DFT results

* TiSiO4 (F-43m), started as F-43m: PBEsol static dielectric constant 5; vs experimental value: Ti0.5Si0.5O2 (alloy): static permittivity = 23 (sol-gel film calcined at 600 C, 0.5 kHz to 13 MHz, approximate)
* Ni2NBr (P3m1, trigonal): PBE lattice constant a 3.296 Å, lattice constant c 6.193 Å, density 6.022 g/cm³, mean distance to the nearest neighbour 1.987 Å
* PbSi3C (C2/m, monoclinic), at 8 GPa: r²SCAN+rVV10 density of states within about 0.2 eV of the Fermi level 0.194 states/eV per atom
* LaNbO4 (P-4m2, tetragonal): r2SCAN calculated band gap 1.7 eV; vs experimental value: LaNbO4 (C2/c): optical gap = 4.35 eV (from a fit that allows for excitons, at an unstated temperature, by diffuse reflectance, on a powder)
* RhCo11 (Pmm2, orthorhombic), at 10 GPa: PBEsol lattice constant a 2.462 Å, lattice constant b 11.82 Å, lattice constant c 4.238 Å, density 10.11 g/cm³, mean distance to the nearest neighbour 2.399 Å
* AgNiAu2 (Pmm2, orthorhombic), at 16 GPa: LDA density of states within about 0.2 eV of the Fermi level 0.670 states/eV per atom, mean Fermi velocity 4.147 10⁵ m/s
* NbSnSe4, 2D form, on the lattice of NbSnS4: PBEsol density of states within about 0.2 eV of the Fermi level 0.410 states/eV per atom
* CdSb2 (Pna21): PET-OMat-S (machine-learned potential) bulk modulus 30 GPa
* CdSnO2 (P4mm, tetragonal): LDA calculated smallest direct gap 0.969 eV
* 4H-Ge, at 3 GPa: Tersoff (force field) volume 22 Å³/atom; vs experimental value: Ge (Fd-3m) at ambient pressure: volume = 22.63 Å³/atom (298 K, diffraction)
* HfZrCl8 (P2): GLLB-SC (remark: doubtful) hole mass (harmonic mean over directions) 2.073 m_e
* NbTaSi4 (F222, orthorhombic): SCAN density of states within about 0.2 eV of the Fermi level 0.281 states/eV per atom
* Bi2TiAlO6 (P4/mmm, tetragonal): PBEsol density of states at the Fermi level 0.302 states/eV per atom
* GaInAsBi (R3m, rhombohedral): PET-OMAD-S (machine-learned potential) shear modulus (Hill average) 20.27 GPa, Young's modulus (Hill average) 52.95 GPa, elastic constant C11 77.55 GPa, elastic constant C12 32.53 GPa, elastic constant C13 26.24 GPa, elastic constant C33 84.44 GPa
* PtPdSe4 (P2_1/c, monoclinic): optB88-vdW volume 23 Å³/atom
* In2GaAlSbAs3 (Cm, monoclinic), -1.5% uniaxial strain along [100]: PET-OMat-S (machine-learned potential) energy relative to the unstrained cell 1.733 meV/atom, uniaxial stress, positive in tension -1.309 GPa
* SnSi4C5 (P3m1, trigonal): PBE volume 12 Å³/atom
* TiO2-II (Pbcn, orthorhombic): PBEsol lowest optical phonon at the zone centre (negative if imaginary) 147.1 cm⁻¹, mean electronic relative permittivity 7.511, long-wavelength refractive index (mean over directions) 2.741; vs experimental value: TiO2 (anatase, I41/amd): refractive index = 2.55 (in air); TiO2 (rutile, P42/mnm): electronic permittivity = 7.3 (square of refractive index)
* LaIr3Pb2 (P6/mmm, hexagonal): optB86b-vdW volume 21 Å³/atom
* Si4C3Ge (Amm2, orthorhombic), +1% uniaxial strain along [001]: r2SCAN lattice constant a 3.200 Å, lattice constant b 6.645 Å, lattice constant c 9.534 Å, density 3.620 g/cm³, mean distance to the nearest neighbour 1.960 Å, shortest distance from Ge to its first shell of neighbours 2.219 Å
* 2H-WSe2 (P6_3/mmc, hexagonal), +1.5% biaxial strain in the (0001) plane: r2SCAN hole mass (harmonic mean over directions) 0.767 m_e; vs experimental value: WSe2 (monolayer, P63/mmc): hole mass = 0.45 m_e (monolayer, temperature dependence of Shubnikov-de Haas oscillation amplitude)
* Re3B (Cmcm, orthorhombic), at 5 GPa: PBEsol volume 12 Å³/atom; vs experimental value: Re3B (Cmcm) at ambient pressure: volume = 12.21 Å³/atom (diffraction)
* rock-salt TaC (Fm-3m): r2SCAN volume 11 Å³/atom; vs experimental value: volume = 11.04 Å³/atom (diffraction)
* LuPtGa2 (P4/mmm, tetragonal): PBE density of states within about 0.2 eV of the Fermi level 0.479 states/eV per atom, mean Fermi velocity 7.294 10⁵ m/s